{"compound": "trigonal Zn2NBr", "space_group": "No. 156", "method": "vdW-DF-cx", "theoretical direct gap Eg,dir [eV]": 0.211, "expt.": "Zn2NBr (Pna21): band gap 3.28 eV"}
{"compound": "GaAs", "space_group": "P63mc", "system": "on the lattice of InAs", "method": "GFN1-xTB (tight binding)", "softest optical mode frequency at q = 0 (negative if unstable) [cm^-1]": 55.97}
{"compound": "HfZrCN", "space_group": "P3m1", "system": "+1.2% uniaxial strain along [1-100]", "method": "r2SCAN meta-GGA", "theoretical band gap [eV]": 0.00}
{"compound": "monoclinic Si5GeN8", "space_group": "No. 6", "system": "under uniaxial strain of +0.75% in the [100] direction", "method": "PET-MAD-S 1.6 (machine-learned potential)", "average volume per atom [A^3/atom]": 10.7}